* LaCoCuGa₂ (P4/nmm, #129): r2SCAN resistivity–mean free path product along the worst axis 132 ×10⁻¹⁶ Ω m²
* C₇H₇ClN₂S (P-1, #2): r2SCAN+rVV10 volume per atom 11.1 A^3/atom; vs observed: volume = 11.51 Å³/atom (100 K, diffraction)
* CoFe₂V₃(PO₄)₆ (P1, #1): r2SCAN+U shifted to the HSE06 gap theoretical onset energy in excess of the band gap E_g 0.03 eV, direct optical absorption onset E_onset at 10 μm⁻¹ 2.91 eV, linear absorption coefficient (direct transitions, 589 nm) 1.5 per μm, η_max of an ideal 0.5 μm thick solar cell (direct transitions only) 23.1 %
* Cu₃GeSe₂S₂ (C2, #5): r2SCAN (remark: metallic, and in good metals electrons carry most of the heat) K/G 2.65, longitudinal wave speed c_L 4.78 km/s, transverse wave speed c_T 2.40 km/s, Debye-averaged speed of sound 2.69 km/s, θ_Debye 298 K, theoretical minimum κ_L 0.74 W/m-K
* YIrZn (Cmcm): r2SCAN elastic stiffness constant C44 47.8 GPa, elastic stiffness constant C55 64.9 GPa, elastic stiffness constant C66 52.2 GPa
* MgCoNiIn (F-43m, #216): r2SCAN magnetization M 0.00 μB/atom
* Sc₆Mn₂Sb (Immm, #71): r2SCAN scandium 3d density of states at the Fermi energy per eV per scandium atom 0.59, manganese 3d density of states at the Fermi energy per eV per manganese atom 0.52, antimony 5s density of states at the Fermi energy per eV per antimony atom 0.007, antimony 5p density of states at the Fermi energy per eV per antimony atom 0.049
* CsPuVSe₄ (P2₁/m, #11): r2SCAN+rVV10 volume per atom 30.4 A^3/atom
* C₁₂H₃₂O₂₂Yb₂ (P-1, #2): r2SCAN+rVV10 mean Bader atomic volume of ytterbium 11.6 Å3, mean Bader atomic volume of hydrogen 3.4 Å3, mean Bader atomic volume of carbon 6.7 Å3, mean Bader atomic volume of oxygen 16.2 Å3
* ullmannite-type IrSbSe (P213), 121Sb Mössbauer spectrum: r2SCAN Sb Mössbauer shift δ (w.r.t. InSb) 0.33 mm/s, nuclear quadrupole coupling constant of antimony -17.42 mm/s, V_zz at the Sb nucleus 39.7 ×10²¹ V/m², Sb quadrupolar asymmetry parameter η_Q 0.00
* DyRh₃B₂ (P6/mmm, #191): r2SCAN ħω_p 4.79 eV, rms band velocity at the Fermi level 5.65 ×10⁵ m/s, bulk resistivity × electron mean free path 12.9 ×10⁻¹⁶ Ω m², lowest free-carrier plasma energy 2.96 eV, max. plasma freq. 7.17 eV, resistivity–mean free path product along the best axis 6.16 ×10⁻¹⁶ Ω m²
* Pd₃Bi₂ (Ibam, #72): r2SCAN palladium 4d density of states at the Fermi energy per eV per palladium atom 0.20, bismuth 6s density of states at the Fermi energy per eV per bismuth atom 0.035, bismuth 6p density of states at the Fermi energy per eV per bismuth atom 0.44
* Pt₃Au₂Ga₈ (Cmmm, #65): r2SCAN N(E_F) 0.30 per eV per atom
* TiVMn₂ (P4/mmm, #123): r2SCAN V_zz at the Ti nucleus -0.39 ×10²¹ V/m², Ti quadrupolar asymmetry parameter η_Q 0.00, Ti quadrupolar coupling constant C_Q (absolute value) 2.31 MHz, highest Ti NQR frequency 0.495 MHz, V_zz at the V nucleus 0.53 ×10²¹ V/m², V quadrupolar asymmetry parameter η_Q 0.00
* TlIF (P2₁/c, #14): r2SCAN+rVV10 occupation n_2p per F atom 5.6, F 2p-band center vs. VBM (occupied states) -2.99 eV
* Nb₃Fe₈Rh (P3m1, #156): r2SCAN saturation magnetization 1.30 T, Fermi-level spin polarization 4 %